crystal & symmetry & functional & volume [Å³/atom] & measured \\
\hline
orthorhombic Gd$_3$AlO$_6$ & Cmc2$_1$, No. 36 & r2SCAN & 13.6 & - \\
BaAu2In & Pnma & r2SCAN & 26.9 & - \\
cubic Ba$_3$SrO$_4$ & Pm-3m, No. 221 & r²SCANh & 20.3 & - \\
Cu2InAlSe2S2 & C2 & r2SCAN & 21.3 & - \\
orthorhombic LaGaO3 & Pnma & r²SCAN+rVV10 & 11.7 & volume = 11.74 Å³/atom (diffraction) \\
Cu3Co3Te2O12 & R-3 & r²SCAN+U & 11.0 & - \\
IrP3O9 & P-1 & HSE06 & 14.4 & - \\
Zr2Zn & I4/mmm & vdW-DF-cx & 19.8 & - \\
hexagonal HfGe$_2$ & P6$_2$22, No. 180 & r2SCAN & 17.6 & HfGe2 (Cmcm): volume = 18.03 Å³/atom (diffraction) \\
triclinic Cu$_4$Mo$_5$O$_{17}$ & P-1, No. 2 & r²SCAN+U & 12.2 & volume = 12.15 Å³/atom (diffraction) \\
rhombohedral LiCuF$_2$ & R-3m, No. 166 & HSE06 & 11.0 & - \\
NaLiZn3O4 & Cm & r2SCAN & 11.4 & - \\
4H-GaSe & - & r²SCAN+rVV10 & 24.6 & volume = 24.41 Å³/atom (diffraction) \\
orthorhombic ScGaN$_2$ & Pmc2$_1$, No. 26 & HSE06 & 12.8 & - \\
Ag2MgSiTe4 & I-42m & r2SCAN & 31.3 & - \\
Ni3InGe2 & P6/mmm & r2SCAN & 14.7 & - \\
hexagonal BaAl2O4 & P63 & r²SCANh & 14.8 & volume = 14.95 Å³/atom (diffraction) \\
Y2Mo3Ge4 & P21/c & r2SCAN & 17.7 & - \\
Ruddlesden-Popper Ba$_3$Zr$_2$S$_7$ & I4/mmm, No. 139 & r2SCAN & 26.9 & volume = 26.55 Å³/atom (295 K, diffraction) \\
rhombohedral Pt$_3$Cd$_2$In$_2$ & R-3m, No. 166 & r2SCAN & 19.2 & - \\
monoclinic Sr$_2$Al & C2/m, No. 12 & optB86b-vdW & 40.6 & - \\
Ti(CO3)2 & P21/c & r2SCAN & 11.6 & - \\
monoclinic Sc$_6$AsSe$_5$ & C2/m, No. 12 & r2SCAN & 20.5 & - \\
monoclinic ScSbS$_3$ & P2$_1$/m, No. 11 & r²SCAN+rVV10 & 23.2 & - \\